{"formula": "LaPdAl", "sg": "Pnma", "xc": "hybrid DFT (HSE06)", "average volume per atom [Å³/atom]": 22.0}
{"formula": "C₆H₄BCl₃N₂Te", "sg": "C2/m", "xc": "rVV10", "average volume per atom [Å³/atom]": 14.5}
{"formula": "HfWO₅", "sg": "Cm", "xc": "PET-OMat-S (machine-learned potential)", "average volume per atom [Å³/atom]": 14.6}
{"formula": "MgPt4Ni2Pd2", "sg": "Imm2", "xc": "DFT (r2SCAN)", "average volume per atom [Å³/atom]": 14.3}
{"formula": "TiFe₂AlO₆", "sg": "P4/mmm", "xc": "SevenNet-l3i5 (machine-learned potential)", "average volume per atom [Å³/atom]": 10.9}
{"formula": "Nb₂MoRu₄Ag", "sg": "P4/mmm", "case": "under biaxial strain of -1% in the (001) plane", "xc": "DFT-PBEsol", "average volume per atom [Å³/atom]": 15.0}
{"formula": "hexagonal La₂O₂S", "sg": "P-3m1", "xc": "r²SCAN+D4", "average volume per atom [Å³/atom]": 19.6, "measured": "volume 19.70 Å³/atom (diffraction)"}
{"formula": "Mn₂AgAl₃", "sg": "P4/mmm", "xc": "PET-OMat-S (machine-learned potential)", "average volume per atom [Å³/atom]": 14.3}
{"formula": "La₃IrNi₂Pb₃", "sg": "P-62m", "case": "under biaxial strain of -1.5% in the (0001) plane", "xc": "DFT-PBEsol", "average volume per atom [Å³/atom]": 22.4}
{"formula": "ZrRuMnAl", "sg": "F-43m", "xc": "DFT (LDA)", "average volume per atom [Å³/atom]": 14.3}
{"formula": "Y4Ir3Au", "sg": "P4/mmm", "xc": "DFT (r2SCAN)", "average volume per atom [Å³/atom]": 20.7}
{"formula": "PtAl₄Pb", "sg": "P4/mmm", "xc": "DFT-PBEsol", "average volume per atom [Å³/atom]": 20.3}
{"formula": "AgIn₅", "sg": "I4/mcm", "xc": "DFT (r2SCAN)", "average volume per atom [Å³/atom]": 24.9}
{"formula": "KNa₃I₄", "sg": "Cmmm", "xc": "SevenNet-0 (machine-learned potential)", "average volume per atom [Å³/atom]": 37.4}
{"formula": "MgS", "sg": "P6₃mc", "case": "initial space group P63mc", "xc": "DFT (r2SCAN)", "average volume per atom [Å³/atom]": 22.6, "measured": "MgS (Fm-3m): volume 17.61 Å³/atom (diffraction)"}
{"formula": "CrRu₂Ir₆", "sg": "C2/m", "xc": "DFT (r2SCAN)", "average volume per atom [Å³/atom]": 13.8}